First-principles data

When MoP (P-6m2) is measured, a = 3.23, c = 3.207 Å (WC type, hexagonal) and the density is 7.34 g/cm³ (hexagonal, 298 K). According to GGA-PBE, WC-type molybdenum monophosphide has a lattice parameter a of 3.243 Å, a lattice parameter c of 3.196 Å, a ρ_calc of 7.240 g/cc and a mean nearest-neighbour (NN) spacing of 2.462 Å.
Experiment gives unstrained TiO2 (rutile, P42/mnm) a highest zone-centre phonon of 826 cm⁻¹ (Raman-active B2g mode). According to GGA-PBEsol, rutile titanium(IV) oxide [P4_2/mnm, #136] (-1% uniaxial strain along [100]) (remark: without LO-TO splitting) has a highest Γ-point phonon frequency of 797 1/cm.
At the DFT-LDA level, Sr2RuNbO6 [P4/mmm, #123] (at 4.5 GPa) (remark: doubtful) shows a magnetic moment of 0.07 μB/atom.
According to CHGNet 0.3.0 (machine-learned potential), Ba2InSbSe5 [Cmc2_1, #36] (+3% biaxial strain in the (001) plane, other dimensions held) has a strain energy of 6.741 meV atom⁻¹ and an avg. in-plane stress (+ = tension) of 1.095 GPa.
According to PBE+U, Cs2Li3FeO4 [Ibam, #72] has a magnetic moment of 0.50 μB/atom.
At the DFT-LDA level, CuBeP [P4/nmm, #129] (remark: doubtful: it includes the strain energy of another functional's geometry) shows a formation enthalpy of -0.03 eV per atom.
At the MACE-MPA-0 (machine-learned potential) level, PtPdSi2 [Pmc2_1, #26] shows a volume of 15.0 A^3/atom.
At the GGA-PBEsol level, ordered KBr0.75Cl0.25 [Im-3m, #229] shows an elastic constant C44 of 6.06 GPa, a Poisson's ratio (Voigt–Reuss–Hill average) of 0.278, a longitudinal acoustic velocity (polycrystalline average) of 3.268 km/s, a polycrystalline shear wave velocity of 1.814 km/s and a θD from elastic constants of 194.8 K.
At the SevenNet-l3i5 (machine-learned potential) level, WCo3Si4 [R3] shows a volume of 12.1 A^3/atom.
As measured, GdRh3B (Pm-3m) has a saturation moment per atom of 1.384 μB (cubic perovskite, powder, in a saturating field, SQUID magnetometry). At the GGA-PBEsol level, GdRh3B [Pm-3m, #221] shows a magnetic moment of 1.40 μB/atom.
At the GGA-PBE level, Na2PbTiO4 [I-4m2, #119] shows a ρ_calc of 5.556 g/cc, a mean nearest-neighbour (NN) spacing of 2.148 Å, a lattice parameter a of 4.474 Å, a lattice parameter c of 10.90 Å and an avg. NN distance at the Na site (4 neighbors) of 2.311 Å.
According to rVV10, Fe3CoNi8 [P2/m, #10] has a N(E) within ~0.4 eV of EF of 0.860 states/eV per atom, a spin polarization near EF of -56.09 % and a maximum local spin moment of 2.844 μB.
According to GGA-PBEsol, a free-standing 2D crystal of CdGeBr6 has an E_vac − E_CBM of 5.34 eV.
According to MACE-MPA-0 (machine-learned potential), rock-salt InN [Fm-3m] has a polycrystalline shear modulus in the Voigt-Reuss-Hill approximation of 94.10 GPa, an E_VRH of 238.5 GPa, an elastic constant C11 of 275.3 GPa, an elastic constant C12 of 118.7 GPa, an elastic constant C44 of 106.4 GPa and a Poisson's ratio (Voigt–Reuss–Hill average) of 0.267.
At the GGA-PBEsol level, OsSbSe [P2_1/c, #14] (+2.4% biaxial strain in the (001) plane) (remark: doubtful) shows an average electron effective mass of 0.60 m_0.
According to r2SCAN+D3(BJ), ordered MoS0.5Se1.5 [P2/m, #10] has a volume of 19.8 A^3/atom.
At the GFN1-xTB (tight binding) level, ordered W0.5Mo0.5S2 [P-6m2, #187] (+3% biaxial strain in the (0001) plane) (remark: doubtful: it relaxed to a cell whose proportions differ from the given one's by over 8%) shows a volume of 18.2 A^3/atom.
According to PET-MAD-S 1.6 (machine-learned potential), YInGa4Al2N8 [Pm, #6] (-2.4% uniaxial strain along [100]) has a volume of 12.3 A^3/atom.
At the GGA-PBEsol level, Na6PBi [P-6m2] (+2.25% biaxial strain in the (0001) plane) (remark: without LO-TO splitting) shows a highest Γ-point phonon frequency of 217 1/cm.
According to HSE06@PBE, Ga3O4Cl [P4/mmm] has a calculated E_gap of 1.53 eV.
According to GGA-PBE, Ca3SiO [Imma, #74] (-2% biaxial strain in the (001) plane) has a longest Ca–neighbour distance in the first coordination sphere of 2.365 Å and an out-of-plane strain normal to (001) of 1.070 %.
According to MACE-MPA-0 (machine-learned potential), PbTi2SnO6 [P4mm, #99] (remark: doubtful: it relaxed to a cell whose proportions differ from the given one's by over 8%) has a polycrystalline shear modulus in the Voigt-Reuss-Hill approximation of 37.89 GPa, an E_VRH of 95.83 GPa, an elastic constant C11 of 191.8 GPa, an elastic constant C12 of 35.51 GPa, an elastic constant C13 of 34.86 GPa and an elastic constant C33 of 74.83 GPa.
As measured, YMnO3 (P63cm) has a volume of 12.52 Å³/atom (200 K, diffraction). At the GGA-PBE level, paraelectric hexagonal yttrium manganate shows a volume of 12.7 A^3/atom.
According to DFT-LDA, ordered Hg0.5Zn0.5Se [P3m1, #156] has a compression modulus of 62 GPa.